First-principles data

Within PBEsol, Ti3Zn (Pm-3n, #223) is found to have an atomic volume of 15 Å³/atom.

LaYAuZn (F-43m) was studied in SOGGA, where its atomic volume equals 24 Å³/atom.

Within optPBE-vdW, antiperovskite Sr3SnO (Pm-3m) (+1.6% uniaxial strain along [001]) is found to have an atomic volume of 28 Å³/atom.

In2Ga2SbAs3 (Cm, #8) was studied in HSEsol+SOC, where its atomic volume equals 26 Å³/atom.

Within r2SCAN+SOC, AgTlGeH6 (P312, #149) is found to have an atomic volume of 13 Å³/atom.

ZnSnO3 (zinc metastannate) (Amm2, #38) was studied in AM05+U, where its atomic volume equals 16 Å³/atom.

Within r2SCAN, Li2PdAl (F-43m, #216) is found to have an atomic volume of 14 Å³/atom. In experiments on it, the volume is 13.72 Å³/atom (diffraction).

Within HSE06, L12 Fe3Pt (Pm-3m) (+1.5% biaxial strain in the (111) plane) is found to have an atomic volume of 13 Å³/atom. As measured, unstrained Fe3Pt (Pm-3m) has a volume of 14.49 Å³/atom (diffraction).